Calculated properties

Calculations on Ti12Al2SnPb (space group P3m1) with r²SCAN yield a volumetric mass density of 5.701 g/cm3, a mean nearest-neighbour distance of 2.851 Å, a lattice parameter a of 5.839 Å, a c-axis lattice parameter of 9.414 Å, a mean separation ⟨d⟩ between tin and its 12 closest neighbors of 2.924 Å and a mean separation ⟨d⟩ between lead and its 12 closest neighbors of 2.935 Å.
Calculations on the Tl₂HgGeTe₄ (100) surface (space group I4̄2m, tetragonal) (4.2 Å thick film) with N12 (remark: doubtful: it includes the strain energy of another functional's geometry) yield a specific surface energy of 0.14 J/m2.
Calculations on a neutral S antisite on the Pb site (site 2 of 2) in Mg₂Pb₃S₅ (space group C2/m, monoclinic) (40 atoms per supercell, pure elements as reference) with LAK (remark: doubtful: it includes the strain energy of another functional's geometry) yield a formation energy of 2.17 eV.
With HSE, we obtain for Cu₆SnWSe₈ (space group F4̄3m, cubic) a theoretical largest gap near E_F of 1.137 eV and a theoretical gap between the highest occupied and lowest unoccupied levels of 1.137 eV.
Calculations on a (001) film of RbTiSe2 (about 8 Å thick (on the ordered crystal's own axes), with S for the outermost Se) with HSE yield an ionization potential (IP) of 4.62 eV.
Calculations on Y₃PtAl₃Ge₂ (space group P6̄2m, hexagonal) with MACE-MPA-0 (machine-learned potential) yield a Voigt–Reuss–Hill shear modulus of 44.94 GPa, a polycrystalline Young's modulus (Hill) of 114.5 GPa, a C11 of 116.9 GPa, a C12 of 59.20 GPa, a C13 of 59.51 GPa and a C33 of 182.4 GPa.
With evGW@r²SCAN, we obtain for BaCaAsP (space group P3m1, trigonal) a theoretical energy gap of 1.13 eV.
Calculations on VSn₃S₆Se₂ (space group P2/m, monoclinic) with r²SCAN+D3(BJ) yield a lattice parameter a of 6.360 Å, a b-axis length of 3.596 Å and a c-axis lattice parameter of 11.97 Å.
Calculations on FrLuS₂ (space group R3̄m, rhombohedral) with HISS yield a C44 of 27.13 GPa, a Poisson's ratio (Voigt–Reuss–Hill average) of 0.243, a polycrystalline longitudinal elastic wave velocity v_l of 3.625 km s⁻¹, a transverse sound velocity v_t of the polycrystalline aggregate of 2.112 km s⁻¹ and a Debye temperature derived from elastic moduli of 228.4 K.
With HSE, we obtain for the Rb₂NiBr₄Cl₂ (101) surface (space group I4/mmm, tetragonal) (11.6 Å thick film) a theoretical energy gap of 1.05 eV.
Calculations on CdI2 (space group P-3m1) with r²SCAN+D3(BJ) yield a lattice parameter a of 4.256 Å and a c-axis lattice parameter of 34.62 Å.
Calculations on a neutral O interstitial in Al3PSb2 (space group Pm) (48-atom cell, from the pure elements) with GGA-PBEsol yield a formation energy of -2.61 eV.
Calculations on a Sb substitutional on Cr in CrGaAl₂ (space group I4/mmm, tetragonal) (1 out of 8) with r²SCAN+rVV10 yield a density of states within about 0.4 eV of the Fermi energy of 0.314 states/eV per atom, a spin polarization around the Fermi energy of -0.14 %, a total spin moment m_s of the cell of 2.909 Bohr magnetons and a maximum atom-resolved spin moment of 3.097 Bohr magnetons.
With HSE06+D3(BJ), we obtain for InGa7Se5S3 (space group P3m1) a theoretical largest gap near E_F of 1.893 eV and a theoretical gap between the highest occupied and lowest unoccupied levels of 1.893 eV.
Calculations on a thin film exposing the (001) face of Ti₂TaNb₈ (≈12-Å-thick layer with the outermost Nb substituted by Zr, indices in the ordered crystal's lattice basis) with GGA-PBEsol yield a mean nearest-neighbour distance of 2.715 Å, a vertical height h between the lowest and highest atoms of 11.63 Å and a shortest interatomic distance between a substituted site and the remainder of the film of 2.804 Å.
With optPBE-vdW, we obtain for a Cd substitutional on Ga (next to 6 Ga, 1 Pd and 7 Ru) in Ru₅PdGa₆ (space group C2/m, monoclinic) (1 out of 12) a density of states within about 0.4 eV of the Fermi energy of 0.716 states/eV per atom.
With HSE, we obtain for a Sn substitutional on Fe in LiFeW₂O₈ (space group C2/c, monoclinic) (1 out of 4) (remark: not the ground state; doubtful: it includes the strain energy of another functional's geometry) a substitution energy E_sub of 0.83 eV.
With HISS, we obtain for Ag substituting for Pd (14-fold site) in Pd3Si (space group I-4) (4.17% Ag) a density of states within about 0.4 eV of the Fermi energy of 0.289 states/eV per atom.
Calculations on Au₄Al (space group P2₁3, cubic) with N12 yield a density of states within about 0.4 eV of the Fermi energy of 0.268 states/eV per atom.
With HISS, we obtain for RhAuGa₃ (space group C2/m, monoclinic) a theoretical energy gap of 0.00 eV.
With HSE, we obtain for a 2D sheet of GeSe (space group R3̄m, rhombohedral) (2 layers thick) an ionization potential (IP) of 4.73 eV. Experiment gives GeSe (orthorhombic (GeS-type, Pnma)) an ionisation energy of 5.47 eV (photoemission).
Calculations on Fe₂Rh₃Au₃Al₄ (space group I4/mmm, tetragonal) with MACE-MPA-0 (machine-learned potential) (remark: doubtful: it relaxed to a cell whose proportions differ from the given one's by over 8%) yield a V/N of 14.6 Å3/atom.
Calculations on the YCuIn (101̄0) surface (space group P6̄2m, hexagonal) (12.9 Å thick film) with r²SCAN yield a mean nearest-neighbour distance of 2.800 Å, a separation of the film's two opposite outermost atomic planes of 11.39 Å and a minimum nearest-neighbour distance of 2.716 Å.
With GGA-PBEsol, we obtain for a F substitutional on O in Cu₆ZnO₈ (space group I4/mmm, tetragonal) (1 out of 16) a substitution energy E_sub of -0.68 eV.